Formula, Symmetry, Case, Theory, Remark, Result, measured
Sc2Cu3Zn8Al6, "R-3m, No. 166", (0001) face, PBEsol, -, surface energy 1.17 J/m², -
η-AuSn4, "Ccce, No. 68", (130) face, r2SCAN, -, work function 4.14 eV, -
Na2AlNbO5, "Cc, No. 9", (101) face, r2SCAN, -, surface energy 1.19 J/m², -
TlGe2Te3, P-31m, temperature: 300, "Boltzmann equation in PET-MAD, on a structure that the potential relaxed and DFT didn't", -, "mean lattice thermal conductivity at 300 K by the Boltzmann equation in a learned potential 0.46 W/(m K); lattice thermal conductivity in its best direction at 300 K by the Boltzmann equation in a learned potential 0.52 W/(m K); lattice thermal conductivity in its worst direction at 300 K by the Boltzmann equation in a learned potential 0.32 W/(m K); ratio of the best direction's lattice thermal conductivity to the worst's at 300 K by the Boltzmann equation in a learned potential 1.63; mean lattice thermal conductivity with one isotope of each element at 300 K by the Boltzmann equation in a learned potential 0.46 W/(m K); mean width of the phonons, as a share of their frequency, at 300 K by the Boltzmann equation in a learned potential 4.57 %", -
Os11IrSi12, "P1, No. 1", -, r2SCAN, -, "share of the positive part of the expansion at 300 K that modes with a negative Grüneisen parameter cancel, by r2SCAN 1 %; mean linear thermal expansion at 300 K in the full quasi-harmonic approximation by r2SCAN 3.8 10⁻⁶/K", -
Na2InIrS4, "R-3m, No. 166", -, r2SCANh, -, calculated band gap 2.25 eV, -
K2GaAlSn4, "P2_1, No. 4", temperature: 300, r2SCAN, -, lattice thermal conductivity in its best direction at 300 K by the Boltzmann equation in r2SCAN 1.33 W/(m K); mean lattice thermal conductivity with one isotope of each element at 300 K by the Boltzmann equation in r2SCAN 1.24 W/(m K); share of the heat-carrying phonons' scattering that is by four-phonon collisions at 300 K by the Boltzmann equation in r2SCAN 8.7 %; free path beyond which half of the heat is carried at 300 K by the Boltzmann equation in r2SCAN 50.8 nm; lattice thermal conductivity along a at 300 K by the Boltzmann equation in r2SCAN 1.06 W/(m K); lattice thermal conductivity along b at 300 K by the Boltzmann equation in r2SCAN 1.33 W/(m K), -
HgCd2ZnSe4, "P-42m, No. 111", -, r2SCAN+rVV10, -, volume 26.9 Å³ per atom, -
AgAuSiSe3, "Cc, No. 9", "temperature: 600, bands: hse06, carriers: electrons, doping: 19", strained cells' stresses (r2SCAN+rVV10), -, "longitudinal modulus, as AMSET was given it 52 GPa", -
BF3, Pm-3m, -, r2SCAN, -, volume 8.3 Å³ per atom, BF3 (P-1): volume 14.54 Å³/atom (diffraction)
Pb2Se5, "P2_12_12, No. 18", -, HSE06, -, calculated least direct gap 1.56 eV; calculated band gap with spin-orbit coupling 1.37 eV, -
BiAuO2, P21/m, -, a fit to the RPA's screening (on r2SCAN's bands), -, inverse range of the screening 1.31 Å⁻¹, -
TbMo5ReSe2S6, P1, -, r2SCAN, -, volume 19.5 Å³ per atom, -
MgAl2SiP4, "I-42m, No. 121", temperature: 800, Boltzmann equation in r2SCAN+rVV10, -, "mean lattice thermal conductivity at 800 K by the Boltzmann equation in r2SCAN 13.28 W/(m K); lattice thermal conductivity in its worst direction at 800 K by the Boltzmann equation in r2SCAN 13.12 W/(m K); ratio of the best direction's lattice thermal conductivity to the worst's at 800 K by the Boltzmann equation in r2SCAN 1.02; mean width of the phonons, as a share of their frequency, at 800 K by the Boltzmann equation in r2SCAN 1.50 %; share of the lattice thermal conductivity that is tunnelling between modes at 800 K by the Boltzmann equation in r2SCAN 2.45 %", -
Hf3B3N, "R-3m, No. 166", (0001) face, r2SCAN, -, surface energy 2.67 J/m², -
CuInSe2, "I-42d, No. 122", temperature: 300, "Boltzmann equation in PET-MAD, on a structure that the potential relaxed and DFT didn't", -, "mean lattice thermal conductivity at 300 K by the Boltzmann equation in a learned potential 5.97 W/(m K); lattice thermal conductivity in its best direction at 300 K by the Boltzmann equation in a learned potential 6.08 W/(m K); lattice thermal conductivity in its worst direction at 300 K by the Boltzmann equation in a learned potential 5.76 W/(m K); ratio of the best direction's lattice thermal conductivity to the worst's at 300 K by the Boltzmann equation in a learned potential 1.05; mean lattice thermal conductivity with one isotope of each element at 300 K by the Boltzmann equation in a learned potential 6.00 W/(m K); mean width of the phonons, as a share of their frequency, at 300 K by the Boltzmann equation in a learned potential 4.60 %", thermal conductivity 3.7 W/(m K) (298 K)
CuSbTe2, Pnma, "temperature: 300, bands: hse06, carriers: holes, doping: 19", perturbation theory (r2SCAN), -, "electronic permittivity, as AMSET was given it 19.5", -
Hf2WTe2, I4/mmm, -, optB88-vdW, -, volume 23.7 Å³ per atom, -
kesterite Ag2ZnSnTe4, -, "temperature: 600, bands: hse06, carriers: holes, doping: 19", "strained cells' levels (r2SCAN, without spin-orbit coupling)", -, holes' deformation potential 2.9 eV, -
GeAsTe3, "P2_1/m, No. 11", -, PBEsol, -, phonon-limited resistivity at 300 K along the best direction 55.44 μΩ cm; ratio of the highest to the lowest resistivity by direction 3.31; phonon-limited resistivity at 77 K by Ziman's formula 19.76 μΩ cm; rise of the phonon-limited resistivity with temperature at 300 K 0.342 % per K; Drude lifetime of the electrons at 300 K 6.3 fs; plasma energy in PBEsol 2.94 eV, -
Ba3Mo2O8, "C2/c, No. 15", -, r2SCAN+U, -, bulk modulus 58 GPa, -
Li2Te, "P4/nmm, No. 129", -, HSE06, -, magnetic moment 0.00 μB per atom, -
wurtzite MgTe, -, -, r2SCAN+rVV10, -, formation energy -1.03 eV per atom, "formation enthalpy -208 kJ/mol (wurtzite (B4), 298 K)"
chalcopyrite ZnGeAs2, "I-42d, No. 122", -, r2SCAN, -, density 5.29 g/cm³; energy above competing phases -61 meV/atom; cohesive energy 2.99 eV/atom, density 5.32 g/cm³ (chalcopyrite)
Cu9Au5, "R-3m, No. 166", (0001) face, r2SCAN, -, work function 4.48 eV, -
Sn5TeS4, "Cmc2_1, No. 36", -, HSE06, -, calculated least direct gap 0.92 eV, -
ZrTi2, "P6/mmm, No. 191", (10-12) face, r2SCAN, -, surface energy 1.92 J/m², -
Li2MgSnGeTe4, "R3m, No. 160", -, HSEsol, -, calculated band gap 1.05 eV, -
SrTe, "P6_3/mmc, No. 194", -, r2SCAN, -, calculated band gap 2.30 eV, SrTe (Fm-3m): smallest direct gap 3.6 eV (optical spectroscopy)
TaO2F, "P3_121, No. 152", -, r2SCAN, -, formation energy -3.29 eV per atom, -
HgCdS2, "P-4m2, No. 115", -, HSE06, -, calculated least direct gap 1.23 eV, -
Ni2GeO4, "Pnma, No. 62", temperature: 300, "Boltzmann equation in PET-OMat, on a structure that the potential relaxed and DFT didn't", without scattering by spins, mean lattice thermal conductivity at 300 K by the Boltzmann equation in a learned potential 9.32 W/(m K); lattice thermal conductivity in its best direction at 300 K by the Boltzmann equation in a learned potential 11.92 W/(m K); lattice thermal conductivity in its worst direction at 300 K by the Boltzmann equation in a learned potential 6.96 W/(m K); ratio of the best direction's lattice thermal conductivity to the worst's at 300 K by the Boltzmann equation in a learned potential 1.71; mean lattice thermal conductivity with one isotope of each element at 300 K by the Boltzmann equation in a learned potential 9.46 W/(m K); lattice thermal conductivity along a at 300 K by the Boltzmann equation in a learned potential 11.92 W/(m K), -